Computed values

Task: estimate the r²SCAN result for GeO₂ (P4₁2₁2).
Answer: E − E(Fd-3m) -136.8 meV atom⁻¹

Q: What does PBE give for Fe5Co (P-3m1) (-0.8% biaxial strain in the (0001) plane)?
A: The density of states within about 0.2 eV of the Fermi energy is 1.404 states/eV per atom, the spin polarization P close to the Fermi level is 12.29 %, the highest spin magnetic moment among all atomic sites is 2.051 Bohr magnetons, the strain energy E_s is 1.719 meV atom⁻¹ and the average in-plane stress (tensile positive) is -3.083 GPa.

Task: estimate the HSE06 result for ScNbO₄ (P-4m2).
Answer: calculated smallest direct gap 3.585 eV
In experiments on ScNbO4 (monoclinic wolframite-type, P2/c), the band gap is 4.8 eV (powder, UV-vis diffuse reflectance).

Q: What does AM05 give for CaBaTi₂O₆ (P4/mmm)?
A: The calculated smallest direct gap is 2.028 eV.

Task: estimate the LDA result for MgGeSb₂ (R3m).
Answer: density of states within about 0.2 eV of the Fermi energy 0.364 states/eV per atom and mean Fermi speed 3.944 10⁵ m/s

Q: What does PBEsol give for Ga₂AlP₃ (P3m1)?
A: The electron effective mass is 0.36 m_e.

Task: estimate the SevenNet-0 (machine-learned potential) result for CaMgAsBr (Pmm2).
Answer: bulk modulus 31 GPa

Q: What does LDA give for SnGe₂O₆ (C222)?
A: The V/N is 17.3 Å³ per atom.

Task: estimate the PBEsol result for AlB₅N₃Sb₃ (C2) (remark: doubtful: it includes the strain energy of another functional's geometry).
Answer: heat of formation 0.13 eV per atom

Task: estimate the PBE result for hcp Ag (P63/mmc).
Answer: V/N 17.9 Å³ per atom
As measured, it has a volume of 17.81 Å³/atom (diffraction).

Q: What does GFN1-xTB (tight binding) give for Si₂CGe (P3m1) ((0001) in-plane biaxial strain of +1.5%)?
A: The density of states within about 0.4 eV of the Fermi energy is 0.056 states/eV per atom, the strain energy E_s is 4.785 meV atom⁻¹ and the average in-plane stress (tensile positive) is 3.108 GPa.

Q: What does PBE give for La₂BiAlO₆ (P4/mmm) (under 3 GPa pressure) (remark: doubtful)?
A: The density of states within about 0.2 eV of the Fermi energy is 0.161 states/eV per atom.

Q: What does GW (G0W0 from PBE) give for ε-FeSi ((111) in-plane biaxial strain of +1%) (remark: doubtful: the k-points may have missed a band edge, or a crossing of bands)?
A: The calculated smallest direct gap is 0.207 eV.
Experiment gives unstrained FeSi (cubic FeSi (B20), P213) a smallest direct gap of 0.07 eV (single crystal, 7 K, spectroscopic ellipsometry).

Q: What does PBEsol give for TiTaGe₂ (Pmm2) ((100) in-plane biaxial strain of -2%)?
A: The V/N is 15.9 Å³ per atom.

Q: What does PBEsol give for AlCu (P4/mmm) ((110) in-plane biaxial strain of +1%)?
A: The V/N is 13.3 Å³ per atom.
Measurements on unstrained AlCu (C2/m) find a volume of 14.03 Å³/atom (diffraction).

Task: estimate the PBE result for NaLaVO₄ (I4mm).
Answer: heat of formation -2.66 eV per atom

Task: estimate the PBE+D3(BJ) result for Ge₃Si₂C (Imm2) (under 10 GPa pressure).
Answer: calculated energy band gap 0.00 eV

Task: estimate the HSE06 result for a sheet of Bi2Se3 (+3% biaxial strain in its plane).
Answer: calculated smallest direct gap 1.653 eV

Q: What does PBE give for hexagonal VSi₂ ((10-10) in-plane biaxial strain of -1.5%)?
A: The density of states within about 0.2 eV of the Fermi energy is 0.563 states/eV per atom, the strain energy E_s is 8.419 meV atom⁻¹ and the average in-plane stress (tensile positive) is -7.283 GPa.

Q: What does PBE give for ZrTi₃Si₂Ge₂ (Pmm2) (under 8 GPa pressure)?
A: The a-axis lattice constant is 3.696 Å, the lattice parameter b is 7.588 Å, the c lattice constant is 4.366 Å, the density ρ is 5.915 g/cm3, the average nearest-neighbor distance is 2.626 Å and the shortest Zr–neighbor distance in the first coordination shell is 2.706 Å.

Task: estimate the LDA result for AgSbTeSe (R3m) (remark: doubtful).
Answer: density of states within about 0.2 eV of the Fermi energy 0.164 states/eV per atom

Q: What does PBE give for In2GaAs3 (I-4m2) (-2.4% biaxial strain in the (001) plane)?
A: The lowest zone-center optical phonon frequency (negative if imaginary) is 47.43 cm^-1.

Q: What does HSE06@PBE give for Mg₂PBr (P-6m2)?
A: The calculated energy band gap is 1.62 eV.

Q: What does LDA give for a 2D form of ScSbSe₃ (remark: doubtful)?
A: The ionization potential (IP) is 6.36 eV.

Q: What does LDA give for Ru3PtRh2 (P3m1)?
A: The V/N is 13.5 Å³ per atom.

Q: What does PBE give for TaV₂Fe₉ (P4/mmm)?
A: The net magnetization is 1.21 μB per atom.

Task: estimate the HSE06@PBE result for MgTaNbO₆ (P-42₁m) (-2.4% [001] uniaxial strain, lateral dimensions fixed).
Answer: calculated energy band gap 4.41 eV

Q: What does PBEsol give for Pb₂ZrSiO₆ (P4mm)?
A: The V/N is 12.4 Å³ per atom.

Q: What does PBEsol give for BaPbH₆ (R-3m) (under 12 GPa pressure)?
A: The V/N is 10.5 Å³ per atom.

Task: estimate the PW91 result for ZrSi (Cmmm) (relaxed from Cmmm).
Answer: V/N 18.2 Å³ per atom
Experimentally, ZrSi (Cmcm) has a volume of 17.49 Å³/atom (diffraction).

Q: What does PBE give for CrFeNi₂ (Pmmm) ((001) in-plane biaxial strain of -1.6%)?
A: The density of states within about 0.4 eV of the Fermi energy is 1.068 states/eV per atom, the highest spin magnetic moment among all atomic sites is 2.481 Bohr magnetons, the strain energy E_s is 8.143 meV atom⁻¹ and the average in-plane stress (tensile positive) is -6.868 GPa.

Task: estimate the PBEsol result for SrCdF₄ (R-3m) (under 12 GPa pressure).
Answer: calculated energy band gap 4.49 eV